Ga-jadeite (NaGaSi2O6): theory against experiment

Bulk modulus
- calculated, DFT (r2SCAN): 129 GPa
- calculated, AFQMC on the volume (with the RPA's size correction): 123.2 GPa
- calculated, hybrid DFT (HSE06): 125.4 GPa
- measured: 122 GPa (clinopyroxene, 300 K)

Volume
- calculated, PET-OMAD-S (machine-learned potential): 10.57 Å³/atom
- calculated, DFT (PBE): 10.9 Å³/atom
- calculated, PET-OMat-S+D3(BJ) (machine-learned potential): 10.62 Å³/atom
- calculated, hybrid DFT (HSE06): 10.53 Å³/atom
- calculated, r2SCAN+rVV10: 10.35 Å³/atom
- calculated, AFQMC on the volume (with the RPA's size correction): 10.47 Å³/atom
- calculated, the RPA on the volume (on PBEsol's orbitals): 10.53 Å³/atom
- calculated, DFT (r2SCAN): 10.45 Å³/atom
- calculated, DFT (PBEsol): 10.57 Å³/atom
- calculated, MACE-MPA-0 (machine-learned potential): 10.91 Å³/atom
- measured: 10.40 Å³/atom (110 K, diffraction)
- measured: 10.43 Å³/atom (295 K, diffraction)
- measured: 10.42 Å³/atom (235 K, diffraction)

Thermal expansion at 300 K
- calculated, a learned potential, quasi-harmonic to first order, on a structure that the potential relaxed and DFT didn't: 6.6 10⁻⁶/K
- measured: 7.27 10⁻⁶/K (single crystal, 295 K, single-crystal X-ray diffraction)